Computed values

Formula & Space group & Method & Result & experiment \\
\hline
WO3 & P2/c & r²SCAN & electronic part of the relative permittivity (ε_el) 5.23; lowest Γ-point optical vibrational wavenumber 46 cm⁻¹; frequency of the highest optical mode at the Γ point (LO–TO splitting included) 1075 cm⁻¹; average frequency of the IR-active modes 119 cm⁻¹ & WO3 (P21/c): electronic permittivity 5 (300 K) \\
Al3O3(PO4) & R3m & r²SCAN & electronic part of the relative permittivity (ε_el) 2.78; lowest Γ-point optical vibrational wavenumber 85 cm⁻¹; frequency of the highest optical mode at the Γ point (LO–TO splitting included) 1275 cm⁻¹ & - \\
Ti2PoO6 & Pnma & HSE06 & electronic part of the relative permittivity (ε_el) 6.02; lowest Γ-point optical vibrational wavenumber -13 cm⁻¹; frequency of the highest optical mode at the Γ point (LO–TO splitting included) 877 cm⁻¹ & - \\
Ba3Be4Si4B4O21 & Pmn21 & r²SCAN & electronic part of the relative permittivity (ε_el) 3.00; lowest Γ-point optical vibrational wavenumber 72 cm⁻¹; frequency of the highest optical mode at the Γ point (LO–TO splitting included) 1226 cm⁻¹; average frequency of the IR-active modes 151 cm⁻¹ & - \\
LiHoMgWN4 & Pc & r²SCAN & electronic part of the relative permittivity (ε_el) 5.24; lowest Γ-point optical vibrational wavenumber 82 cm⁻¹; frequency of the highest optical mode at the Γ point (LO–TO splitting included) 896 cm⁻¹; average frequency of the IR-active modes 287 cm⁻¹ & - \\
LiVO3 & P21/c & r²SCAN & electronic part of the relative permittivity (ε_el) 3.63; lowest Γ-point optical vibrational wavenumber 50 cm⁻¹; frequency of the highest optical mode at the Γ point (LO–TO splitting included) 1038 cm⁻¹; average frequency of the IR-active modes 204 cm⁻¹ & - \\
LaAlTiSnO6 & R3 & r²SCANh & electronic part of the relative permittivity (ε_el) 5.36; lowest Γ-point optical vibrational wavenumber 79 cm⁻¹; frequency of the highest optical mode at the Γ point (LO–TO splitting included) 812 cm⁻¹ & - \\
BeTe & F-43m & HSE06+D3 & electronic part of the relative permittivity (ε_el) 6.91; lowest Γ-point optical vibrational wavenumber 504 cm⁻¹; frequency of the highest optical mode at the Γ point (LO–TO splitting included) 536 cm⁻¹ & electronic permittivity 6.9 \\